Computed values

Ag2RbPS2Se2 (C2, #5) by HSE06 hybrid DFT -> calculated largest energy gap near the Fermi level 1.897 eV, calculated energy separation between the highest filled and lowest empty states 1.897 eV
Bi2S2Se, sheet by HISS -> calculated largest energy gap near the Fermi level 1.912 eV, calculated energy separation between the highest filled and lowest empty states 1.912 eV
alpha-SrSiO3 (C2/c), K substituting for Sr (site 2 of 2), 1 in 6 by r2SCAN meta-GGA -> calculated largest energy gap near the Fermi level 5.294 eV, calculated energy separation between the highest filled and lowest empty states 0.000 eV
In4Ga4P3As5 (Pm), C substituting for As (site 3 of 5), 1 in 10 by HSE06 hybrid DFT -> calculated largest energy gap near the Fermi level 0.869 eV, calculated energy separation between the highest filled and lowest empty states 0.000 eV
GaCr3Mg2S8 (R-3m, #166) by DFT (PBEsol) (remark: not the ground state) -> calculated largest energy gap near the Fermi level 0.255 eV, calculated energy separation between the highest filled and lowest empty states 0.255 eV
Cd2CaCs2Te4 (C2/m, #12), neutral calcium antisite on the cadmium site (Ca_Cd), 36-atom simulation cell by DSH -> calculated largest energy gap near the Fermi level 2.969 eV, calculated energy separation between the highest filled and lowest empty states 2.969 eV
CoYF5 (C2/c, #15), oxygen substitutional on fluorine (O_F) (2-fold site), substituted fraction x = 1/20 by HSE12s (remark: doubtful) -> calculated largest energy gap near the Fermi level 4.044 eV
In2CdO4 (I41/amd, #141), selenium substitutional on indium (Se_In), substituted fraction x = 1/8 by r2SCAN+rVV10 -> calculated largest energy gap near the Fermi level 1.204 eV, calculated energy separation between the highest filled and lowest empty states 0.000 eV
Ga2MnS2Se2 (C2, #5) by HSE06 hybrid DFT -> calculated largest energy gap near the Fermi level 2.791 eV, calculated energy separation between the highest filled and lowest empty states 2.791 eV, largest local spin magnetic moment μ_spin 4.458 μ_B
Al2In3Sc3N8 (C2, #5), zirconium substitutional on scandium (Zr_Sc) (site 3 of 3), substituted fraction x = 1/6 by HSE06 hybrid DFT -> calculated largest energy gap near the Fermi level 2.959 eV, calculated energy separation between the highest filled and lowest empty states 0.000 eV
Al2InBP4 (Pm, #6) by HSE06 hybrid DFT -> calculated largest energy gap near the Fermi level 1.274 eV, calculated energy separation between the highest filled and lowest empty states 1.274 eV
Na3TeH (P63/mmc, #194) by PBEsol+D3(BJ) -> calculated largest energy gap near the Fermi level 2.526 eV, calculated energy separation between the highest filled and lowest empty states 2.526 eV
Ga2Te5 (I4/m), Mn substituting for Te (4-fold site), 1 in 20 by DFT-LDA -> calculated largest energy gap near the Fermi level 0.333 eV, calculated energy separation between the highest filled and lowest empty states 0.333 eV; vs measured: Ga2Te5 (I4/m): smallest direct gap 1.36 eV (film, optical absorption corrected for scattering)
Chevrel-phase Mo3S4 by DFT-LDA -> calculated largest energy gap near the Fermi level 0.402 eV, calculated energy separation between the highest filled and lowest empty states 0.000 eV; vs measured: band gap 0 eV (Mo6PbS8 type, a metal, no gap)
Ta2Ba2O7 (C2/m, #12), neutral oxygen vacancy defect (Vac_O) (site 3 of 3), 33-atom simulation cell by DD-RSH-CAM (remark: doubtful) -> calculated largest energy gap near the Fermi level 4.006 eV
ordered Ga0.4Al0.6N (Imm2, #44), silicon substitutional on gallium (Si_Ga), substituted fraction x = 1/10 by HSE06 hybrid DFT -> calculated largest energy gap near the Fermi level 4.353 eV, calculated energy separation between the highest filled and lowest empty states 0.000 eV; vs measured: Ga0.4Al0.6N (alloy, P63mc): band gap 5.0 eV (film, 10 K, band-edge photoluminescence peak)
NbKO3 (Pm, #6), rhenium substitutional on niobium (Re_Nb), substituted fraction x = 1/6 by HSE06 hybrid DFT -> calculated largest energy gap near the Fermi level 2.134 eV, calculated energy separation between the highest filled and lowest empty states 0.000 eV
Zn3Cd2Mg3Se8 (Pm, #6) by HSE06 hybrid DFT -> calculated largest energy gap near the Fermi level 2.336 eV, calculated energy separation between the highest filled and lowest empty states 2.336 eV
CsSbF4 (C2, #5), oxygen substitutional on fluorine (O_F) (1-fold site), substituted fraction x = 1/16 by DD-PBE0 (remark: doubtful) -> calculated largest energy gap near the Fermi level 4.680 eV
ScIn4AlN6 (P3m1), Ge substituting for In (site 4 of 4), 1 in 16 by DFT-LDA -> calculated largest energy gap near the Fermi level 0.364 eV, calculated energy separation between the highest filled and lowest empty states 0.000 eV
In2Al2AsSb3 (P1), neutral As interstitial, 32-atom cell by HSE06 hybrid DFT -> calculated largest energy gap near the Fermi level 0.624 eV, calculated energy separation between the highest filled and lowest empty states 0.624 eV, net spin magnetic moment per cell 1 μ_B, largest local spin magnetic moment μ_spin 0.253 μ_B
TaInMn2O6 (R3, #146), lead substitutional on indium (Pb_In), substituted fraction x = 1/4 by DFT (PBEsol) -> calculated largest energy gap near the Fermi level 0.552 eV, calculated energy separation between the highest filled and lowest empty states 0.000 eV
AgBaSF (P4/nmm, #129), arsenic substitutional on sulfur (As_S), substituted fraction x = 1/8 by HSE06 hybrid DFT -> calculated largest energy gap near the Fermi level 1.724 eV, calculated energy separation between the highest filled and lowest empty states 0.000 eV, largest local spin magnetic moment μ_spin 0.244 μ_B
AlGaBP3 (P3m1, #156), sulfur substitutional on phosphorus (S_P) (next to 1 B), substituted fraction x = 1/27 by WC -> calculated largest energy gap near the Fermi level 0.820 eV, calculated energy separation between the highest filled and lowest empty states 0.000 eV